Calculations on TaAlBa2O6 in P4/mmm, No. 123 with GGA-PBE yield an atomic volume of 13.3 Å³/atom.
Calculations on PbCdTi2 in Pmmm, No. 47 ((001) biaxial strain, ε_∥ = +1.5%, ε_⊥ = 0) with PET-OMAD-S (machine-learned potential) yield a lowest zone-centre optic mode frequency (negative when imaginary) of 66.05 cm⁻¹.
Calculations on In4O4SSe in Pmmm (+2% biaxial strain in the (001) plane) with GGA-PBE (remark: doubtful) yield a DOS within ~0.2 eV of E_F of 0.030 states/eV per atom.
Calculations on HfTi3N2 in Pmn21 with r²SCAN yield a distance from titanium to the furthest atom in its first coordination sphere of 2.109 Å.
Calculations on TlYBr4 in Cmmm, No. 65 (ε = +2.25% along [001], all other strain components zero) with HSE06@PBE yield a theoretical E_g (direct) of 4.108 eV.
With PET-OMat-S (machine-learned potential), we obtain for Zr5Hf2CN6 in Cm, No. 8 a lowest zone-centre optic mode frequency (negative when imaginary) of 103.5 cm⁻¹.
With GGA-PBEsol, we obtain for TaScH2 in Pmmm, No. 47 ((001)-plane biaxial strain: -0.75%) an atomic volume of 11.1 Å³/atom.
Calculations on Cd3PbS4 in Cmmm with PET-OMat-S (machine-learned potential) yield an atomic volume of 22.4 Å³/atom.
Calculations on wurtzite MgTe (+2% [1-100] uniaxial strain) with GGA-PBEsol yield a static k value of 8.0. Experiment gives unstrained MgTe (β, wurtzite, P63mc) a static permittivity of 6.1.
Calculations on thortveitite-type V2Cd2O7 with PW91 yield an atomic volume of 14.4 Å³/atom. In the lab, V2Cd2O7 (P-1) shows a volume of 12.79 Å³/atom (296 K, diffraction).
Calculations on L21 Co2FeGe (at p = 7.5 GPa) with CHGNet 0.3.0 (machine-learned potential) yield an atomic volume of 11.3 Å³/atom.
With r²SCAN, we obtain for Ti2NbWCo8 in Pmm2 (+2% biaxial strain in the (010) plane) a DOS within ~0.4 eV of E_F of 1.072 states/eV per atom, a spin polarization P close to the Fermi level of -13.04 % and a maximum atom-resolved spin moment of 1.521 Bohr magnetons.
Calculations on PbRuBa2O6 in P4/mmm, No. 123 with HSE06 yield a net magnetization of 0.30 μB per atom.
With r²SCAN, we obtain for AlGaN2 in R3m, No. 160 ((11-20)-plane biaxial strain: +3%) an atomic volume of 11.4 Å³/atom.
Calculations on cubic ScB12 ((110)-plane biaxial strain: -2.25%) with GGA-PBE yield a DOS within ~0.4 eV of E_F of 0.077 states/eV per atom.
Calculations on SnGeO4 in Cmmm, No. 65 (+3% [001] uniaxial strain) with PET-MAD-S 1.6 (machine-learned potential) yield an atomic volume of 10.8 Å³/atom.